formula, symmetry, case, lab value, method, remark, result
Ba2SrTi3O9, P4mm, -, -, HSE, -, calculated energy band gap 3.32 eV
Ge4S2SeTe, Pm, -1% biaxial strain in the (001) plane, -, rev-vdW-DF2, -, volume 23.1 Å3/atom
HfTi3N2, Amm2, +0.5% biaxial strain in the (010) plane, -, PET-OMAD-S (machine-learned potential), -, volume 12.9 Å3/atom
wolframite-type MgWO4, -, -, -, mBJ, doubtful, hole effective mass m_h* harmonically averaged over directions 3.032 m₀
Ga3AlN4, Pm, at 4 GPa, -, GGA-PBEsol, -, hole effective mass m_h* harmonically averaged over directions 0.586 m₀
ZrSiO4, I41md, -, ZrSiO4 (I41/amd): volume 10.94 Å³/atom (diffraction), rigid-ion Morse (force field), -, volume 10.7 Å3/atom
3R-WS2, R3m, -, WS2 (P63/mmc): bulk modulus 61 GPa, GFN1-xTB (tight binding), doubtful: it relaxed to a cell whose proportions differ from the given one's by over 8%, K_0 62 GPa
TaWMo2P4, P-6m2, -, -, SevenNet-l3i5 (machine-learned potential), -, volume 18.2 Å3/atom
InAl4P5, R3m, -2% uniaxial strain along [0001], -, GGA-PBE, -, a 3.971 angstrom; lattice constant c 47.54 angstrom; mass density 2.898 g cm⁻³; avg. NN distance r_NN 2.375 angstrom; smallest first-neighbour distance of aluminum 2.342 angstrom; longest center-to-vertex distance in the Al coordination polyhedron 2.406 angstrom
Hf2ZrTiO8, Pmm2, -2% biaxial strain in the (001) plane, -, GGA-PBEsol, -, CBM effective mass 1.27 m₀
HfNBr, Pmmn, at 2 GPa, -, PBE+D3(BJ), -, static dielectric constant κ 15.0
Sc2InGaO6, R3, -, -, r2SCAN+D3(BJ), -, static dielectric constant κ 16.0
BiO2, P42/mnm, started as rutile, -, r2SCAN+rVV10, -, density of states N(E) averaged over approximately E_F ± 0.4 eV 0.342 states/eV per atom; energy relative to the fluorite phase -56.30 meV per atom
YLuO3, P3m1, -1% biaxial strain in the (0001) plane, -, r²SCAN, doubtful, CBM effective mass 0.80 m₀
Sc2TaBiN4, P-6m2, "+3% uniaxial strain along [1-100], other dimensions held", -, PET-OMAD-S (machine-learned potential), -, energy difference ΔE with respect to the unstrained lattice 12.68 meV per atom; applied uniaxial stress (σ > 0 for tension) 10.71 GPa
hexagonal Mg2Ni, -, -1.2% biaxial strain in the (11-20) plane, -, PET-OMat-S (machine-learned potential), -, energy difference ΔE with respect to the unstrained lattice 2.035 meV per atom; ⟨σ_∥⟩ (tension positive) -1.614 GPa
Ti2HfCN2, P3m1, -, -, PET-OMAD-S (machine-learned potential), -, volume 10.3 Å3/atom
TiSnS4, P3m1, -2.25% uniaxial strain along [11-20], -, vdW-DF-C09, doubtful: the gap is so narrow that the bands may be inverted, CBM effective mass 0.66 m₀
WMo3N2, Imm2, +1.6% biaxial strain in the (100) plane, -, r2SCAN+rVV10, -, density of states N(E) averaged over approximately E_F ± 0.2 eV 0.518 states/eV per atom; energy difference ΔE with respect to the unstrained lattice 11.80 meV per atom; ⟨σ_∥⟩ (tension positive) 9.471 GPa
PtCo2Ni, P3m1, -, -, PET-OMat-S (machine-learned potential), without LO-TO splitting, maximum zone-center phonon frequency (no LO-TO splitting) 292 cm⁻¹
Co, Fm-3m, -, "C12 160 GPa (298 K), C44 92 GPa (298 K); Co (cubic close-packed (fcc), nanocrystalline, Fm-3m): ordered moment 1.8 μB (film, 21.6 nm, for Co, 300 K, SQUID magnetometry)", GGA-PBE, -, C12 171.1 GPa; C44 143.2 GPa; highest spin moment of any atom 1.680 Bohr magnetons
Pb2ZrNbO6, P4/mmm, "+3% uniaxial strain along [001], other dimensions held", -, GGA-PBEsol, -, density of states N(E) averaged over approximately E_F ± 0.2 eV 0.338 states/eV per atom; energy difference ΔE with respect to the unstrained lattice 11.08 meV per atom; applied uniaxial stress (σ > 0 for tension) 8.431 GPa
α-Hf, -, -, bulk modulus 109 GPa (hcp), PET-OMat-S (machine-learned potential), -, K_0 106 GPa
Sr2SnTiO6, I4/m, -, -, GGA-PBEsol, -, volume 12.5 Å3/atom